DFT results

Formula	Space group	System	Method	Result	experimental value
B4 zinc oxide	-	+2.25% [0001] uniaxial strain	DFT-PBEsol	GH 40.85 GPa; VRH Young's modulus 111.8 GPa; elastic tensor component C11 195.1 GPa; elastic tensor component C12 117.0 GPa; elastic tensor component C13 104.5 GPa	unstrained ZnO (P63mc): Young's modulus 129 GPa (approximate, value used for microwire), C12 121.1 GPa (single crystal, 300 K), C13 105.1 GPa (single crystal); unstrained ZnO (hexagonal, P63mc): shear modulus 45 GPa (polycrystal, 293 K); unstrained ZnO (zincite, P63mc): C11 209.7 GPa (single crystal, 298 K)
TaRhW2	P4/mmm	-	DFT-r2SCAN	product of resistivity and electron mean free path in the ab plane 6.645 10⁻¹⁶ Ω m²; ρλ along the c-axis 8.915 10⁻¹⁶ Ω m²	-
Hf2CN	P4/mmm	-	DFT (LDA)	electronic DOS in a window of about ±0.4 eV centered on the Fermi energy 0.219 states/eV per atom	-
VWSi4	Cmmm, No. 65	-	PET-OMat-S (machine-learned potential)	incompressibility 190 GPa	-
Ba2BeN2	I4/mmm, No. 139	-	TPSS	formation energy per atom -0.74 eV atom⁻¹	-
Ti3InN	Pm-3m, No. 221	-	DFT-PBEsol	GH 33.88 GPa; VRH Young's modulus 95.21 GPa; elastic tensor component C11 192.4 GPa; elastic tensor component C12 154.1 GPa; elastic tensor component C44 49.67 GPa; Poisson's ratio (Voigt–Reuss–Hill average) 0.405	-
TaTiC	P3m1	-	DFT-PBEsol	lowest Γ-point phonon frequency excluding acoustic modes (imaginary reported as negative) 169.1 cm^-1	-
IrPtAg2	P4/mmm, No. 123	-	revTPSS	ħω_p,c 4.381 eV; (ρλ)_avg over directions 7.188 10⁻¹⁶ Ω m²; product of resistivity and electron mean free path in the ab plane 5.701 10⁻¹⁶ Ω m²; ρλ along the c-axis 15.03 10⁻¹⁶ Ω m²	-